{"formula": "disodium tungstate (Na2WO4)", "sg": "Fd-3m", "case": "element: Na, temperature: 600, vacancies: 2", "xc": "PET-MAD corrected by r2SCAN, by classical dynamics", "remark": "an upper limit", "log₁₀ D*(Na) (value or upper bound, 600 K, 2% Na vacancies, MD with a DFT-corrected MLIP) [cm²/s]": -7.34, "base-10 logarithm of the partial ionic conductivity of sodium at 600 K with 2% of Na sites unoccupied (value or upper bound) [log₁₀ of S/cm]": -2.47}
{"formula": "HfS2Cl2", "sg": "P-1", "xc": "HSE06+D3", "volume [Å³/atom]": 22.5}
{"formula": "F–Si3–H thin film at a strain of −1% and a hole concentration of 1.5 × 10¹³ cm⁻²", "xc": "VASP (PBE, rigid bands)", "band gap change due to the Stark effect [meV]": 31, "capacitance-equivalent oxide thickness [nm]": 1.86}
{"formula": "Cu2GeI4", "sg": "C2/m", "xc": "r²SCAN", "electronic dielectric permittivity ε_el (r2SCAN meta-GGA)": 6.34}
{"formula": "Eu2PBr", "sg": "R-3m", "xc": "r2SCAN+rVV10", "theoretical density [g cm⁻³]": 6.08, "formation energy with respect to competing phases [meV/atom]": -50, "cohesion energy [eV atom⁻¹]": 4.28, "density of states at the Fermi energy [per eV per atom]": 0.40}
{"formula": "4H-SiC:Ga ([Ga] = 10^18.05 cm⁻³, growth temperature 1400 °C, anion share 1)", "xc": "VASP (PBEsol)", "log10 of the hole concentration in cm⁻³": 17.49, "solute supersaturation Δμ [eV]": -0.238}
{"formula": "zinc orthoborate (Zn3(BO3)2)", "sg": "Pnnm", "xc": "r²SCAN", "volume [Å³/atom]": 9.5, "experiment": "Zn3(BO3)2 (Cc): volume = 11.16 Å³/atom (diffraction)"}
{"formula": "⅔ NC + ⅓ As on the C face of 3C-SiC(111) at +3% strain", "xc": "Our DFT code (LDA)", "remark": "counted from the hydrogen-terminated face", "surface stress change [N/m]": -6.28}